DFT results

Q: What does PET-OMat-S (machine-learned potential) give for TaNb2CN2 [Amm2] (remark: without LO-TO splitting)?
A: The highest optical phonon frequency at Γ is 631 1/cm.

Q: What does r2SCAN give for LaRhF6 [R-3] (remark: doubtful: it relaxed to a cell whose proportions differ from the given one's by over 8%; without LO-TO splitting)?
A: The highest optical phonon frequency at Γ is 576 1/cm.

Task: estimate the HSEsol result for AuCu4Sn [F-43m] (remark: without LO-TO splitting).
Answer: highest optical phonon frequency at Γ 314 1/cm

Task: estimate the PBEsol result for Sn4CdPbS2Te4 [Cm] (remark: without LO-TO splitting).
Answer: highest optical phonon frequency at Γ 188 1/cm

Q: What does PET-MAD-S 1.6 (machine-learned potential) give for V2AlC MAX phase [P63/mmc] (remark: without LO-TO splitting)?
A: The highest optical phonon frequency at Γ is 699 1/cm.

Q: What does PBEsol give for BaAlGaSe4 [Ama2] ([001] axis strained uniaxially by +3%) (remark: without LO-TO splitting)?
A: The highest optical phonon frequency at Γ is 374 1/cm.

Q: What does PBEsol give for Ga3P2As [P-4m2] (remark: without LO-TO splitting)?
A: The highest optical phonon frequency at Γ is 372 1/cm.

Q: What does PBEsol give for Mg3Pt6CoNi2 [C2/m] (remark: without LO-TO splitting)?
A: The highest optical phonon frequency at Γ is 369 1/cm.

Q: What does PET-OMat-S (machine-learned potential) give for Ti3RhAl3Sn2 [P-62m] (remark: without LO-TO splitting)?
A: The highest optical phonon frequency at Γ is 358 1/cm.

Task: estimate the HSE06 result for TiNb2V [F-43m] (remark: without LO-TO splitting).
Answer: highest optical phonon frequency at Γ 216 1/cm

Task: estimate the PBEsol result for MoMn2O6 [P-31m] (remark: doubtful; without LO-TO splitting).
Answer: highest optical phonon frequency at Γ 689 1/cm

Task: estimate the HSE06 result for CsAgHfF6 [P312] (remark: without LO-TO splitting).
Answer: highest optical phonon frequency at Γ 576 1/cm

Task: estimate the PBEsol result for ordered TiCd0.75Hg0.25 [I4/mmm] (remark: without LO-TO splitting).
Answer: highest optical phonon frequency at Γ 225 1/cm

Task: estimate the PBEsol result for ordered Zr2Si0.5Sn0.5 [I422] (remark: without LO-TO splitting).
Answer: highest optical phonon frequency at Γ 330 1/cm

Q: What does PBEsol give for delafossite copper aluminum dioxide [R-3m] ([0001] axis strained uniaxially by +1%) (remark: without LO-TO splitting)?
A: The highest optical phonon frequency at Γ is 737 1/cm.
Experiment gives unstrained CuAlO2 (delafossite, R-3m) a highest zone-centre phonon of 767 cm⁻¹ (powder, Raman spectroscopy).

Q: What does HISS give for Y2C3N6 [C2/m] (-4.5% biaxial (001) strain at constant perpendicular cell length) (remark: without LO-TO splitting)?
A: The highest optical phonon frequency at Γ is 2230 1/cm.